First-principles data

HSE06 gives Sc5GaN6 (space group Pmmm) a mean atomic volume of 11.0 A^3/atom.
HSE06 predicts that SrMgAg2Ga2 (space group P-3m1, trigonal) has a mean atomic volume of 22.4 A^3/atom.
HSE06 gives L12 HfPt3 (space group Pm-3m, cubic) a mean atomic volume of 16.0 A^3/atom. Experiment gives HfPt3 (P63/mmc) a volume of 15.83 Å³/atom (diffraction).
PET-OMAD-S (machine-learned potential) gives CsRb4I4Cl (space group Immm, orthorhombic) a mean atomic volume of 46.8 A^3/atom.
r2SCAN+D4 predicts that BaSrPF (space group P4/nmm, tetragonal) has a mean atomic volume of 27.6 A^3/atom.
LDA predicts that SiS2F5 (space group C2/m, monoclinic) (remark: doubtful: it relaxed to a cell whose proportions differ from the given one's by over 8%) has a mean atomic volume of 13.4 A^3/atom.
PBEsol predicts that YPdAs (space group P-6m2, hexagonal) has a mean atomic volume of 19.6 A^3/atom.
HSE06 predicts that In2Sb (space group P63/mmc, hexagonal) has a mean atomic volume of 27.1 A^3/atom.
MEAM (force field) predicts that L12 FePd3 has a mean atomic volume of 14.2 A^3/atom.
GFN1-xTB (tight binding) gives GaAl2P3 (space group P3m1, trigonal) (-1.2% biaxial strain in the (0001) plane) a mean atomic volume of 21.4 A^3/atom.
MS-PBEl predicts that ZrGeTe (space group P4/nmm, tetragonal) has a mean atomic volume of 21.4 A^3/atom. Experiment gives it a volume of 21.42 Å³/atom (diffraction).
PBEsol gives BaCu2GeS3Se (space group P1, triclinic) a mean atomic volume of 22.2 A^3/atom.
r2SCAN predicts that Cu2OSe (space group Cc, monoclinic) has a mean atomic volume of 14.9 A^3/atom.
r2SCAN predicts that NiB (space group C2/m, monoclinic) has a mean atomic volume of 8.7 A^3/atom. Experiment gives NiB (Cmcm) a volume of 8.02 Å³/atom (diffraction).
r2SCAN+rVV10 predicts that 1T-NbSe2 has a mean atomic volume of 22.1 A^3/atom. In experiments on NbSe2 (P-6m2), the volume is 22.24 Å³/atom (diffraction).
PET-MAD-S 1.6+D3(BJ) (machine-learned potential) gives InGa3Te10 (space group Cm) a mean atomic volume of 32.9 A^3/atom.
MACE-MPA-0 (machine-learned potential) predicts that Sn3Pb5O12 (space group P1) (-0.5% biaxial strain in the (001) plane) has a mean atomic volume of 15.5 A^3/atom.
PET-OMat-S (machine-learned potential) gives CdAs2 (space group I4122, tetragonal) a mean atomic volume of 26.6 A^3/atom.
r2SCAN+SOC gives Ta8In (space group I4/mmm, tetragonal) a mean atomic volume of 18.4 A^3/atom.
HSE06 predicts that Ti3Cu (space group Immm) (remark: doubtful: it relaxed to a cell whose proportions differ from the given one's by over 8%) has a mean atomic volume of 15.8 A^3/atom. When Ti3Cu (P4/mmm) is measured, the volume is 15.53 Å³/atom (diffraction).
SevenNet-l3i5 (machine-learned potential) gives Cu2TlAlSeS3 (space group P1, triclinic) a mean atomic volume of 21.5 A^3/atom.
vdW-DF-C09 gives Ba2ZrPbO6 (space group Fm-3m, cubic) (+0.5% uniaxial strain along [111]) a mean atomic volume of 15.4 A^3/atom.
r2SCAN predicts that PdSbSe (space group Pmn21, orthorhombic) has a mean atomic volume of 22.5 A^3/atom. As measured, PdSbSe (P213) has a volume of 21.02 Å³/atom (diffraction).
r2SCAN predicts that L12 TiAl3 has a mean atomic volume of 15.5 A^3/atom.
PET-OMAD-S (machine-learned potential) gives MgSnPAs (space group I212121, orthorhombic) a mean atomic volume of 26.1 A^3/atom.
PET-MAD-S 1.6+D3(BJ) (machine-learned potential) gives CaSF6 (space group C2, monoclinic) (remark: doubtful: it relaxed to a cell whose proportions differ from the given one's by over 8%) a mean atomic volume of 13.3 A^3/atom.
r2SCAN predicts that Cu3Si2 (space group R-3m, rhombohedral) has a mean atomic volume of 12.2 A^3/atom.
HISS predicts that CsScS2 (space group P63/mmc, hexagonal) (-3% uniaxial strain along [1-100]) has a mean atomic volume of 25.2 A^3/atom.
PBEsol gives ordered AgTe0.25S1.75 (space group P1, triclinic) (+3.6% biaxial strain in the (001) plane) a mean atomic volume of 22.2 A^3/atom.
MACE-MPA-0 (machine-learned potential) gives TiCu2Ir (space group Pmm2, orthorhombic) a mean atomic volume of 13.7 A^3/atom.
r2SCAN+SOC predicts that LaSn2Sb (space group P4/mmm, tetragonal) has a mean atomic volume of 28.0 A^3/atom.
r2SCAN predicts that Zn3Be3Se5Te (space group P3m1, trigonal) has a mean atomic volume of 20.9 A^3/atom.